PBE+D3(BJ) run on calcite-type zinc carbonate finished: average volume per atom = 9.6 Å3/atom [measured: volume 9.39 Å³/atom (diffraction)]
PBEsol run on (100)-oriented HfNiSi2 surface (Pmn21, No. 31), 7.7-Å-thick slab finished: work function φ = 4.07 eV
HSE06 run on CuSnF6 (P-1, No. 2) (remark: doubtful) finished: computed largest gap near E_F = 4.360 eV
PBE+D3(BJ) run on HfZr2S2Se4 (P3m1, No. 156), P-on-Se substitution (site 3 of 4), 1-in-16 replacement finished: substitution energy E_sub = 1.98 eV
PBE run on (10-10)-oriented MnNbAs2 surface (P-3m1, No. 164), 12.4-Å-thick slab finished: DOS near E_F (about ±0.2 eV) = 0.719 states/eV per atom, spin polarisation in the vicinity of the Fermi level = -23.21 %, max. atomic spin moment m_s = 3.296 Bohr magnetons
LDA run on ZrSiO4 (I41/amd), (110) surface, 9.3 Å film finished: specific surface energy = 1.51 J/m^2
PBEsol run on Ge6TeSe5 (Cm, No. 8), neutral vacant Ge site (site 4 of 4), calculated in a cell of 36 atoms finished: average outward relaxation of the first-neighbor shell around the defect = 0.038 Å, maximum atomic displacement in the host lattice = 0.164 Å
PBEsol run on (100)-oriented TaAsP surface (C2/m, No. 12), 11.9-Å-thick slab finished: mean NN distance = 2.544 Å, film thickness (nucleus to nucleus) = 10.25 Å, minimum interatomic distance = 2.428 Å
PBE run on RuGeS (Pmn21, No. 31), Mn-on-Ru substitution, doped with 12.5% manganese finished: M_tot per cell = 1 Bohr magnetons, max. atomic spin moment m_s = 1.299 Bohr magnetons
HSE06@PBE run on (100)-oriented NaAg2SbS4 surface (I-42m, No. 121), 9.1-Å-thick slab finished: ionization energy = 6.06 eV
PBE run on wurtzite GaP (P63mc), (10-10) surface, 13.5 Å film finished: mean NN distance = 2.349 Å, film thickness (nucleus to nucleus) = 11.64 Å, minimum interatomic distance = 2.271 Å
RPBE run on (001)-oriented rock salt lithium hydride surface, 16.1-Å-thick slab finished: ionization energy = 4.10 eV
PBE0 run on tetradymite-type Sb2SeTe2 (remark: doubtful: the step to a band edge, which was taken from another method's bands, may not hold here) finished: computed largest gap near E_F = 0.862 eV, computed HOMO-LUMO gap = 0.862 eV [measured: band gap 0.34 eV (296 K, optical transmission)]
PBE run on (11-20)-oriented hexagonal indium nitride surface, 7.1-Å-thick slab finished: E_vac − E_CBM = 4.61 eV [measured: InN (P63mc): electron affinity 5.7 eV]
PBEsol run on Ga2Se3 (R-3c), (10-11) surface, 8.0 Å film finished: computed band-gap energy = 0.75 eV [measured: bulk Ga2Se3 (β, Cc): band gap 1.98 eV (300 K, indirect, optical absorption)]
PBE run on ordered Sn0.75Si1.25C (Pm, No. 6) finished: computed band-gap energy = 0.00 eV